DFT results

1T-PdTe2, at 0.5 GPa
functional: PBE
mean atomic volume: 25 Å3/atom
observed: PdTe2 (P-3m1) at ambient pressure: volume 23.90 Å³/atom (113 K, diffraction)

rock-salt TaC (space group Fm-3m), +3.6% uniaxial strain along [001]
functional: r²SCAN
mean atomic volume: 11 Å3/atom
observed: unstrained TaC (Fm-3m): volume 11.04 Å³/atom (diffraction)